Computed values

GeSeS (P2<sub>1</sub>/c) was studied in r2SCAN+D4, where its calculated E<sub>g</sub> (direct) equals 2.31 eV. MgBe<sub>2</sub>(PO<sub>4</sub>)<sub>2</sub> (P-3) was studied in HSE06, where its calculated E<sub>g</sub> (direct) equals 8.21 eV. HfLu3K3RbO7N (Pmn2_1) was studied in HSE06, where its calculated E<sub>g</sub> (direct) equals 4.32 eV. AgIrS<sub>2</sub> (R-3m) was studied in r2SCAN+rVV10, where its calculated E<sub>g</sub> (direct) equals 1.31 eV. Within HSE06, Ba<sub>4</sub>Ti<sub>4</sub>Ge<sub>5</sub>O<sub>22</sub> (C2/m) is found to have a calculated E<sub>g</sub> (direct) of 4.07 eV, a calculated fundamental gap including spin–orbit effects of 4.03 eV, a density ρ of 5.18 g/cm³ and an energy above the lowest-energy combination of other phases of 33 meV/atom. Within HSE06, Cs<sub>2</sub>NiW<sub>3</sub>O<sub>12</sub> (R32) is found to have a calculated E<sub>g</sub> (direct) of 2.41 eV. Cs<sub>2</sub>SrSb<sub>4</sub>O<sub>12</sub> (R-3) was studied in HSE06, where its calculated E<sub>g</sub> (direct) equals 4.80 eV. Within HSE06, r-BS is found to have a calculated E<sub>g</sub> (direct) of 4.29 eV. GaAlO<sub>3</sub> (R-3) was studied in HSE06, where its calculated E<sub>g</sub> (direct) equals 6.22 eV, its density ρ equals 5.32 g/cm³ and its energy above the lowest-energy combination of other phases equals 19 meV/atom. Measurements on GaAlO3 (alloy, R-3c) find a band gap of 6.45 eV (film, XPS energy-loss onset). TaNbS<sub>6</sub> (P-1) was studied in HSE06, where its calculated E<sub>g</sub> (direct) equals 1.33 eV and its calculated fundamental gap including spin–orbit effects equals 1.02 eV. Li<sub>3</sub>InGa<sub>2</sub>O<sub>6</sub> (C2/m) was studied in HSE06, where its calculated E<sub>g</sub> (direct) equals 5.26 eV and its calculated fundamental gap including spin–orbit effects equals 5.11 eV. Within HSE06, Gd2Ge2O7 (Fd-3m) is found to have a calculated E<sub>g</sub> (direct) of 5.07 eV, a calculated fundamental gap including spin–orbit effects of 4.74 eV, a density ρ of 7.61 g/cm³ and an energy above the lowest-energy combination of other phases of 35 meV/atom. As measured, Gd2Ge2O7 (phase not stated) has a density of 6.7 g/cm³. Ba<sub>2</sub>CePtO<sub>6</sub> (Fm-3m) was studied in r2SCAN+U, where its calculated E<sub>g</sub> (direct) equals 1.76 eV. Ba<sub>3</sub>PtZrSe<sub>3</sub>S<sub>3</sub> (Cc) was studied in HSE06, where its calculated E<sub>g</sub> (direct) equals 2.43 eV. Within HSE06, Ba<sub>2</sub>ZnGaAsO<sub>3</sub> (P2<sub>1</sub>/c) is found to have a calculated E<sub>g</sub> (direct) of 1.23 eV and a calculated fundamental gap including spin–orbit effects of 1.12 eV. NbO(PO4) (P4/n) was studied in HSE06, where its calculated E<sub>g</sub> (direct) equals 5.12 eV. Within HSE06, Cd<sub>4</sub>(SH)S<sub>3</sub>Cl (P2<sub>1</sub>/m) is found to have a calculated E<sub>g</sub> (direct) of 2.59 eV and a calculated fundamental gap including spin–orbit effects of 2.58 eV. Ba2SiTe2S2 (P21/m) was studied in HSE06, where its calculated E<sub>g</sub> (direct) equals 2.55 eV. Li<sub>4</sub>SrSb<sub>2</sub> (R-3m) was studied in HSE06+D3, where its calculated E<sub>g</sub> (direct) equals 2.10 eV, its calculated fundamental gap including spin–orbit effects equals 0.83 eV, its density ρ equals 4.03 g/cm³ and its energy above the lowest-energy combination of other phases equals 24 meV/atom. Mg<sub>3</sub>Cd<sub>3</sub>Zn<sub>2</sub>S<sub>8</sub> (R3m) was studied in HSE06, where its calculated E<sub>g</sub> (direct) equals 3.02 eV and its calculated fundamental gap including spin–orbit effects equals 3.00 eV. WAs<sub>2</sub>O<sub>7</sub> (P2<sub>1</sub>) was studied in r2SCAN+U, where its calculated E<sub>g</sub> (direct) equals 3.51 eV. Within HSE06, Ac<sub>4</sub>Be<sub>3</sub>O<sub>9</sub> (Aem2) is found to have a calculated E<sub>g</sub> (direct) of 5.48 eV. Mo<sub>2</sub>SiO<sub>4</sub> (Fddd) was studied in r2SCAN+U, where its calculated E<sub>g</sub> (direct) equals 2.97 eV and its calculated fundamental gap including spin–orbit effects equals 2.97 eV. Within HSE06, LaOI (R-3m) is found to have a calculated E<sub>g</sub> (direct) of 3.71 eV. In experiments on LaOI (P4/nmm), the optical gap is 4.82 eV (powder, diffuse reflectance edge).